| crystal | symmetry | method | remark | result |
|---|---|---|---|---|
| Yb₂Ba₃O₅Te | P4/mmm | the Hubbard-I limit (on PBEsol, with multiplets scaled to measurement) | - | E_CT (VB → 4f) 4.1 eV; lanthanide valence in the Hubbard-I approximation 3 |
| TlRbTe | F-43m | HSE | - | calculated minimum direct band gap 2.14 eV |
| AuMg₂LiF₈ | P1 | r²SCAN | - | crystal density 4.55 g/cm³; energy above the convex hull of competing phases 91 meV atom⁻¹; cohesion energy 4.07 eV per atom |
| FeNi₂LiO₄ | I4/mmm | r²SCAN+U | - | formation energy from the elements -1.6 eV per atom |
| TiZrH₄ | P4/mmm | r²SCAN | - | magnetic moment 0.0 Bohr magnetons per atom |
| NbGaBa₂O₆ | P6₃/mmc | r²SCANh | - | calculated band gap 3.3 eV |
| PtUAs | Cc | r²SCAN | the magnetic order is undecided | max. atomic moment 2.48 μB; saturation magnetic polarisation J_s 0.51 T; absolute DOS spin polarization at E_F 64 %; energetic preference for ferromagnetism over the lowest-lying alternative ordering 0.0 meV per magnetic atom |
| C36 MgNi2 | P63/mmc | r²SCAN | the magnetic order is undecided | magnetic moment 0.2 Bohr magnetons per atom |